Calculated properties

At the r²SCAN+U level, MnV5O6 in P-3m1 shows a largest atomic moment of 4.23 μB, a magnetisation of 0.19 T and a lead of parallel spins over the best other order of -263 meV per magnetic atom.
At the r²SCAN level, Ba1 La2 O6 Th1 in P-3m1, trigonal shows a net moment of 0.0 μB per atom.
According to r²SCAN, Cr1 Ni1 Rh1 in Cmmm, orthorhombic has a density of 9.41 g/cm³, an energy above competing phases of 40 meV/atom, a cohesive energy of 4.59 eV/atom and a states at Fermi level of 1.11 per eV per atom.
According to PBE, Mn3Fe2CoAs3 in Amm2 has a largest atomic moment of 3.02 μB, a magnetisation of 1.20 T, a size of the spin polarisation at Fermi level of 50 % and a lead of parallel spins over the best other order of 79 meV per magnetic atom.
At the r²SCAN level, La1 Mn1 O1 Sn1 in P4/nmm, tetragonal shows a net moment of 0.0 μB per atom.
According to r²SCAN+U, rubidium manganese fluoride (RbMnF3) in P63/mmc, hexagonal has a volume of 16 Å³ per atom.
At the PBE level, B1 Hf2 Lu2 S3 in P63/mmc, hexagonal shows a bulk modulus of 118 GPa.
At the HSE06 level, t-zirconia shows a calculated band gap of 5.7 eV. When ZrO2 (P42/nmc) is measured, the band gap is 5.8 eV (tetragonal).
According to r²SCAN+rVV10, strontium zinc oxide (SrZnO2) in Pnma, orthorhombic has a shear modulus of 55 GPa and a Young's modulus of 141 GPa.
At the r²SCAN level, Be1 Si1 V1 in Pnma, orthorhombic shows an energy of formation of -0.4 eV per atom.
According to r²SCAN, As1 K1 O5 Tc1 in C2/c, monoclinic has a density of 4.56 g/cm³, an energy above competing phases of 24 meV/atom and a cohesive energy of 4.68 eV/atom.
According to r²SCAN, calcium magnesium orthosilicate (CaMgSiO4) in P-1, triclinic has an energy of formation of -3.2 eV per atom. Measurements on CaMgSiO4 (monticellite, Pnma) find a formation enthalpy of -528.7 kcal/mol (single crystal, 298 K).
According to HSE06, marcasite-type osmium ditelluride has a calculated least direct gap of 1.61 eV.
According to r²SCAN, Cd1 Mn2 S4 Sn1 in Cmmm, orthorhombic has a density of 4.85 g/cm³, an energy above competing phases of 155 meV/atom and a cohesive energy of 3.56 eV/atom.
According to r²SCAN, Be2 F1 O4 P1 in P21, monoclinic has a net moment of 0.0 μB per atom.
According to r²SCAN, Be16 Co6 V1 in Fd-3m, cubic (spin polarisation off) has a volume of 9 Å³ per atom.
According to PBE, Be4 N4 Si1 in Pm, monoclinic has an energy of formation of -1.1 eV per atom.
According to r²SCAN, C6 Gd1 in R-3m, rhombohedral has a calculated band gap of 0.0 eV.
According to r²SCAN+rVV10, As4 K4 Ra2 Sn1 in P63cm, hexagonal has a density of 4.32 g/cm³, an energy above competing phases of -27 meV/atom and a cohesive energy of 2.88 eV/atom.
At the r²SCAN+rVV10 level, Ga1 In1 S2 in I4/mcm, tetragonal shows an energy of formation of -0.5 eV per atom.
According to r²SCAN+U, Co1 Cs2 O3 in C2/m, monoclinic has a density of 4.65 g/cm³.
At the r²SCAN level, SrPbCu2O4 in Imm2 shows a density of 7.46 g/cm³, an energy above competing phases of 81 meV/atom and a cohesive energy of 4.36 eV/atom.
At the r²SCAN level, Cd2 Cu1 Mn3 O8 in P-1, triclinic shows a net moment of 0.7 μB per atom.
At the r²SCAN+U level, F6 Ni1 Pd1 Rb2 in Pmma, orthorhombic shows a density of 5.09 g/cm³ and an energy above competing phases of 5 meV/atom.
According to r²SCAN, F6 Sc1 Tl3 in C2/m, monoclinic (spin polarisation off) has an energy of formation of -2.9 eV per atom.
According to HSE06, K2PoO3 in P63 has a calculated band gap of 4.8 eV.
According to r²SCAN+rVV10, Sr2AgSb in Fm-3m has a net moment of 0.0 μB per atom.
At the r²SCAN+U level, Cr1 K2 O6 Re1 in P63mc, hexagonal shows a volume of 13 Å³ per atom.
According to r²SCAN0, strontium fluoroberyllate (SrBeF4) in I41/amd, tetragonal has a volume of 14 Å³ per atom.
At the HSE06 level, Cl3 Cs1 In1 in Fm-3m, cubic shows a calculated band gap of 2.0 eV. In experiments on Cl3 Cs1 In1 (charge-ordered distorted double perovskite, I4/m), the optical gap is 3.0 eV (300 K, optical absorbance).
According to r²SCAN, Ag2 Cs4 Te3 in C2/c, monoclinic has a calculated band gap of 2.3 eV.
At the r²SCAN level, Ni3 S1 Se2 in Cm, monoclinic shows an energy of formation of -0.4 eV per atom.